DFT results

octalithium stannate (R-3), under biaxial strain of -1% in the (10-10) plane
functional: DFT-PBEsol
lattice parameter c: 15.12 Å
ρ: 3.464 g/cm3
average distance from each atom to its closest neighbor: 1.913 Å
shortest center-to-vertex distance in the O coordination polyhedron: 1.857 Å
first-shell O bond distance (max.): 2.120 Å
strain along the (10-10) plane normal: 0.668 %
observed: unstrained Li8SnO6 (R-3): a = 5.46, c = 15.28 Å (X-ray diffraction)

AlB2-type yttrium diboride, -2% [11-20] uniaxial strain
functional: DFT-PBEsol
lattice parameter c: 3.839 Å
ρ: 5.248 g/cm3
average distance from each atom to its closest neighbor: 2.131 Å
shortest center-to-vertex distance in the Y coordination polyhedron: 2.676 Å
first-shell Y bond distance (max.): 2.692 Å
mean strain normal to the load axis: 0.302 %
observed: unstrained YB2 (AlB2 type, P6/mmm): density 5.05 g/cm³ (calculated from the unit cell); unstrained YB2 (hexagonal, P6/mmm): a = 3.298, c = 3.843 Å

stannous fluoride (P4$_{1}$2$_{1}$2), -1.6% [100] uniaxial strain
functional: DFT-PBE
lattice parameter c: 8.595 Å
ρ: 4.357 g/cm3
average distance from each atom to its closest neighbor: 2.120 Å
shortest center-to-vertex distance in the Sn coordination polyhedron: 2.120 Å
first-shell Sn bond distance (max.): 2.368 Å
mean strain normal to the load axis: 0.596 %
observed: unstrained SnF2 (monoclinic, C2/c): density 4.875 g/cm³ (single crystal, 293 K, X-ray)

Ge3Si3N8 (R3), -2.4% biaxial strain in the (10-10) plane
functional: DFT-PBEsol
lattice parameter c: 5.620 Å
ρ: 4.855 g/cm3
average distance from each atom to its closest neighbor: 1.751 Å
shortest center-to-vertex distance in the Si coordination polyhedron: 1.716 Å
first-shell Si bond distance (max.): 1.784 Å
strain along the (10-10) plane normal: 1.771 %

Ba$_{4}$CaO$_{5}$ (I4/mmm), under biaxial strain of +1.6% in the (100) plane
functional: DFT-PBE
lattice parameter c: 27.95 Å
ρ: 5.221 g/cm3
average distance from each atom to its closest neighbor: 2.580 Å
shortest center-to-vertex distance in the Ba coordination polyhedron: 2.567 Å
first-shell Ba bond distance (max.): 3.184 Å
strain along the (100) plane normal: -1.006 %

Ge3Si (R3m), -1% biaxial strain in the (10-10) plane
functional: DFT-PBE
lattice parameter c: 19.52 Å
ρ: 4.508 g/cm3
average distance from each atom to its closest neighbor: 2.431 Å
shortest center-to-vertex distance in the Ge coordination polyhedron: 2.413 Å
first-shell Ge bond distance (max.): 2.478 Å
strain along the (10-10) plane normal: 0.458 %

NaAlTe$_{2}$ (I4/mcm), +4.5% [100] uniaxial strain
functional: DFT-PBEsol
lattice parameter c: 6.765 Å
ρ: 4.504 g/cm3
average distance from each atom to its closest neighbor: 2.817 Å
shortest center-to-vertex distance in the Te coordination polyhedron: 2.647 Å
first-shell Te bond distance (max.): 2.647 Å
observed: unstrained NaAlTe2 (I4/mcm): c = 6.71 Å

Zn2SSe (P-4m2), +3% biaxial strain in the (100) plane
functional: DFT-PBEsol
lattice parameter c: 5.663 Å
ρ: 4.650 g/cm3
average distance from each atom to its closest neighbor: 2.386 Å
shortest center-to-vertex distance in the Zn coordination polyhedron: 2.355 Å
first-shell Zn bond distance (max.): 2.468 Å
strain along the (100) plane normal: -2.071 %